Computed values

formula	symmetry	case	theory	remark	result	lab value
Hf2InN	P63/mmc	-	DFT-HSE06	-	frequency of the lowest Γ-point optical mode (negative values denote imaginary frequencies) 51.29 cm⁻¹	-
MgNbRuNi	F-43m	-	DFT-r2SCAN	-	electronic density of states near the Fermi level (within about 0.2 eV) 0.817 states/eV per atom; average electron speed at the Fermi level 3.349 10⁵ m/s; intraband plasma frequency ωp (isotropic average) 4.408 eV; orientation-averaged ρλ product 8.959 10⁻¹⁶ Ω m²	-
Ca5B3O9F	Cm	uniaxial [010] strain of -1.5%	DFT-r2SCAN	-	frequency of the lowest Γ-point optical mode (negative values denote imaginary frequencies) 29.68 cm⁻¹; one-third of the trace of the high-frequency dielectric tensor 2.793; n_avg (long-wavelength limit, mean over directions) 1.671	-
PbCaS2	R-3m	-	HISS	-	calculated lowest direct bandgap 2.703 eV	-
VNbP2	P-3m1	-	DFT-r2SCAN	-	frequency of the lowest Γ-point optical mode (negative values denote imaginary frequencies) 224.7 cm⁻¹; ρph(300 K) in the ab plane 34.24 μΩ-cm; phonon-limited electrical resistivity ρc at 300 K 30.01 μΩ-cm; electron-phonon coupling constant λ 0.310; conduction-electron mean free path at 300 K 5.198 nm	-
LiHfRhSi	F-43m	-	SCAN	-	ΔEf -0.88 eV atom⁻¹	-
Cu2MnSiSe4	I-42m	on the lattice of Cu2CdSiSe4	DFT-HSE06	-	max. atomic spin moment ms 4.592 μB	-
CaInGa2	Cmcm	-	DFT-r2SCAN	-	ρ_calc 5.467 g cm⁻³; avg. NN distance rNN 2.793 angstrom; lattice parameter along the a axis 4.492 angstrom; b-axis length 11.51 angstrom; unit cell dimension c 6.919 angstrom; mean In-site bond distance (CN = 9) 3.042 angstrom	-
TaFeIr2	I-4m2	keeping the CrFeIr2 lattice	DFT-r2SCAN	without LO-TO splitting	top zone-centre optical mode 265 cm⁻¹	-
Ca4Ru3IrGa2Si2	Fmm2	-	r²SCAN+rVV10	doubtful: it includes the strain energy of another functional's geometry	Ca2Ir2GaSi–Ca2Ru2GaSi mixing energy (P4mm endmembers as reference) -11.91 meV per atom	-
CuF3	P6322	-3% biaxial strain in the (10-10) plane	BLYP+D3(BJ)	-	frequency of the lowest Γ-point optical mode (negative values denote imaginary frequencies) 144.5 cm⁻¹	-
Ca4BiTeSBr	I-4m2	-	DFT-PBEsol	-	incompressibility 39 GPa	-
LiAg2Si	Fm-3m	-	HSE12s+SOC	-	electronic density of states near the Fermi level (within about 0.2 eV) 0.213 states/eV per atom; average electron speed at the Fermi level 12.42 10⁵ m/s	-
TaZrCrRu	P4mm	-	DFT-HSE06	without LO-TO splitting	top zone-centre optical mode 266 cm⁻¹	-
Mn3Co4Ge	I4/mmm	+1.6% equibiaxial strain in (100)	HISS	-	total magnetic moment per atom 2.55 μB/atom	-
Cd3Zn2Sn	P4/mmm	-	vdW-DF-cx	doubtful	electronic density of states near the Fermi level (within about 0.2 eV) 0.373 states/eV per atom	-
Li2Ga2S3Se	C2	-	DFT-PBEsol	-	mean atomic volume 20.5 Å3/atom	-
MgZn2O3	Cmc21	-	DFT-r2SCAN	-	frequency of the lowest Γ-point optical mode (negative values denote imaginary frequencies) 108.4 cm⁻¹; one-third of the trace of the high-frequency dielectric tensor 3.630; n_avg (long-wavelength limit, mean over directions) 1.905	-
Pb5S2Se3	I4/mmm	(001) in-plane biaxial strain of +3%, no out-of-plane cell relaxation	DFT-PBEsol	-	strain-induced change in total energy 21.11 meV per atom; average in-plane normal stress (+ tensile, − compressive) 3.775 GPa	-
In3GaP3Sb	R3m	uniaxial [1-100] strain of +3%	DFT-r2SCAN	without LO-TO splitting	top zone-centre optical mode 349 cm⁻¹	-
Ga2AlNSb2	P3m1	-	DFT-r2SCAN	-	frequency of the lowest Γ-point optical mode (negative values denote imaginary frequencies) 33.34 cm⁻¹	-
Ba2IrAgC	P4/mmm	-	SOGGA	-	ΔEf -0.05 eV atom⁻¹	-
KMg4SbBi2	P4/mmm	uniaxial [001] strain of +2.4%	WC	-	frequency of the lowest Γ-point optical mode (negative values denote imaginary frequencies) 43.34 cm⁻¹	-
BaCa3Zn4Ge4	C2/m	-	HISS	-	calculated electronic band gap 0.00 eV	-
VIn3O4Cl4	Fmm2	-	HSE06+D3(BJ)	-	total magnetic moment per atom 0.17 μB/atom	-
MgCdVO4	Cm	-	HSE12	-	Voigt–Reuss–Hill shear modulus 48.99 GPa; polycrystalline Young's modulus (Hill) 131.1 GPa; highest zone-center phonon frequency of the computed cell 765.7 cm⁻¹; max. atomic spin moment ms 0.846 μB; ν_VRH 0.338; polycrystalline longitudinal sound velocity 6.385 km/s	-
InBSb2	R3m	-	DFT-HSE06	-	electronic density of states near the Fermi level (within about 0.2 eV) 0.267 states/eV per atom	-
Sn3GeO8	P-4m2	-	DFT-HSE06	-	calculated electronic band gap 2.83 eV	-
cadmium selenate	Pmn21	-	r²SCAN+rVV10	doubtful: it includes the strain energy of another functional's geometry	ΔEf -1.04 eV atom⁻¹	CdSeO4 (phase not stated): formation enthalpy -151.3 kcal/mol (298 K)
RbAsS2	Cc	+1% equibiaxial strain in (010)	DFT-r2SCAN	-	lattice parameter along the a axis 13.26 angstrom; b-axis length 6.567 angstrom; unit cell dimension c 6.305 angstrom; ρ_calc 2.846 g cm⁻³; avg. NN distance rNN 2.474 angstrom; shortest Rb–X distance (X in the first shell) 3.254 angstrom	-
delta-AuSn	-	-	MS2	-	mean atomic volume 22.3 Å3/atom	volume 22.35 Å³/atom (diffraction)
vanadium ditelluride	P-6m2	+2% equibiaxial strain in (0001)	PBEsol+DMFT	-	max. long-lived d moment (PM state) 0.835 μB; largest equal-time local magnetic moment of any d shell 2.025 μB; m*/m_band 1.874	-